1. NbCu3 (space group Pm-3m, #221), using the NbRu3 cell parameters: PBEsol+SOC maximum absolute local orbital moment 0.015 Bohr magnetons
2. KVCl6 (space group F-43m, #216): RS-DDH computed VBM–CBM gap 2.76 eV
3. Pb2SiGe2 (space group Cm, #8): PET-OMAD-S (machine-learned potential) bulk modulus B0 45 GPa
4. YTi2As3 (space group I4/mmm, #139): PBEsol volume 19.1 Å3/atom
5. Hf3PtSe8 (space group P1, #1), biaxial ε∥ = -1%, (001) plane: r²SCAN+D3(BJ) energy relative to the unstrained structure 1.425 meV per atom, average of the two in-plane principal stresses (tension taken as positive) -0.876 GPa
6. Y2Si2S7 (space group C2/m, #12): HSE03 computed direct band gap 2.733 eV
7. calcium ferrite-type CaAl2O4 (space group Pnma), -1.5% biaxial strain in the (001) plane: rigid-ion Morse (force field) volume 9.2 Å3/atom [experiment: unstrained CaAl2O4 (P21/c): volume = 12.76 Å³/atom (diffraction)]
8. TaW5Mo4 (space group P4/mmm, #123), biaxial ε∥ = +1.5%, (001) plane: PBEsol+DMFT largest persistent d-electron local moment in the paramagnet 0.000 Bohr magnetons, largest instantaneous d-shell moment m_inst 1.722 Bohr magnetons, quasiparticle mass enhancement factor m*/mb 1.033
9. NaCdF3 (space group R3c, #161), ε = +2% along [11-20], all other strain components zero: SevenNet-l3i5 (machine-learned potential) energy relative to the unstrained structure 1.559 meV per atom, σ_uniaxial (tensile > 0) 1.651 GPa
10. Co3Cu2Pd2Ni (space group P-4m2): v2-sregTM electronic DOS in a window of about ±0.2 eV centered on the Fermi energy 0.836 states/eV per atom, spin polarization P close to the Fermi level -65.55 %, largest atomic spin magnetic moment 1.989 Bohr magnetons
11. Ag2Te (space group Cmcm, #63): B1WC computed direct band gap 1.178 eV
12. Rb2KCu3Bi2 (space group R-3m, #166): r²SCAN+D3(BJ) harmonic average of the effective mass of holes over crystal directions 0.700 m₀
13. In3GaS4 (space group Cm, #8): rev-vdW-DF2 electron effective mass 0.13 m₀
14. Hf2VSi2 (space group P4/mbm): PET-OMat-S (machine-learned potential) bulk modulus B0 147 GPa
15. PbTiAs2O8 (space group C2/m, #12), +4.5% (010) biaxial strain, out-of-plane dimension fixed: LC-ωPBE computed direct band gap 9.824 eV
16. SrMg3SiN4 (space group Cm, #8): PET-OMat-S (machine-learned potential) (remark: without LO-TO splitting) maximum zone-center phonon frequency (no LO-TO splitting) 840 cm-1